{"formula": "Mo2H", "sg": "P-31m", "xc": "PBEsol", "volume per atom [Å³/atom]": 11.0}
{"formula": "tetragonal Yb₂InPb₂", "sg": "P4/mbm, tetragonal", "xc": "r2SCAN", "volume per atom [Å³/atom]": 29.1}
{"formula": "BaAg2Se2", "sg": "I41/amd", "xc": "r2SCAN+rVV10", "volume per atom [Å³/atom]": 28.8}
{"formula": "Na2ZnSiS4", "sg": "C2", "xc": "r2SCAN", "volume per atom [Å³/atom]": 21.6}
{"formula": "CaZnGa", "sg": "P63/mmc", "xc": "PBEsol", "volume per atom [Å³/atom]": 20.5}
{"formula": "orthorhombic TiRh", "sg": "Pnma, orthorhombic", "xc": "r2SCAN", "volume per atom [Å³/atom]": 15.2, "experiment": "TiRh (P4/mmm): volume = 14.60 Å³/atom (diffraction)"}
{"formula": "orthorhombic Sr₂Pb₂Ti₃O₁₀", "sg": "Imm2, orthorhombic", "xc": "rev-vdW-DF2", "volume per atom [Å³/atom]": 13.0}
{"formula": "hexagonal PbNbSe₂", "sg": "P6̄m2, hexagonal", "xc": "r2SCAN+rVV10", "volume per atom [Å³/atom]": 22.9}
{"formula": "orthorhombic KThSe₄", "sg": "Pmmm, orthorhombic", "xc": "r2SCAN+rVV10", "volume per atom [Å³/atom]": 29.9}
{"formula": "orthorhombic Pa₃Mo₃Ga₈", "sg": "Immm, orthorhombic", "xc": "r2SCAN", "volume per atom [Å³/atom]": 18.3}
{"formula": "tetragonal LuGaAl₂", "sg": "P4/mmm, tetragonal", "xc": "r2SCAN", "volume per atom [Å³/atom]": 17.9}
{"formula": "CaCuGe", "sg": "P4/nmm", "xc": "r2SCAN+rVV10", "volume per atom [Å³/atom]": 19.6, "experiment": "CaCuGe (Pna21): volume = 19.46 Å³/atom (diffraction)"}
{"formula": "trigonal ScTiN", "sg": "P3m1, trigonal", "xc": "r2SCAN", "volume per atom [Å³/atom]": 14.1}
{"formula": "rhombohedral Li₄MgS₃", "sg": "R3̄m, rhombohedral", "xc": "r2SCAN", "volume per atom [Å³/atom]": 15.8}
{"formula": "hexagonal ZrNbTlC", "sg": "P6̄m2, hexagonal", "xc": "r2SCAN", "volume per atom [Å³/atom]": 17.1}
{"formula": "Ac3Te4", "sg": "I-43d", "xc": "r2SCAN", "volume per atom [Å³/atom]": 35.8}
{"formula": "tetragonal BaPdH₂", "sg": "P4/mbm, tetragonal", "xc": "r2SCAN", "volume per atom [Å³/atom]": 16.3}
{"formula": "rhombohedral ThCoH₆", "sg": "R3̄m, rhombohedral", "xc": "r2SCAN", "volume per atom [Å³/atom]": 7.8}
{"formula": "L21 Ni₂ZrGa", "xc": "r2SCAN", "volume per atom [Å³/atom]": 13.9, "experiment": "volume = 14.21 Å³/atom (diffraction)"}
{"formula": "orthorhombic cesium triiodogermanate (CsGeI₃)", "sg": "Amm2, orthorhombic", "xc": "r2SCAN+rVV10", "volume per atom [Å³/atom]": 41.8, "experiment": "CsGeI3 (R3m): volume = 42.79 Å³/atom (293 K, diffraction)"}
{"formula": "tetragonal DyBi₂O₄I", "sg": "P4/mmm, tetragonal", "xc": "r2SCAN", "volume per atom [Å³/atom]": 18.5, "experiment": "volume = 18.23 Å³/atom (diffraction)"}
{"formula": "K2Au", "sg": "I4/mmm", "xc": "PBE", "volume per atom [Å³/atom]": 43.5}
{"formula": "monoclinic Hf₃Se₂Br₆", "sg": "P2/m, monoclinic", "xc": "rev-vdW-DF2", "volume per atom [Å³/atom]": 27.4}
{"formula": "orthorhombic Cs₂PtP₂", "sg": "Cmcm, orthorhombic", "xc": "r2SCAN+rVV10", "volume per atom [Å³/atom]": 31.2}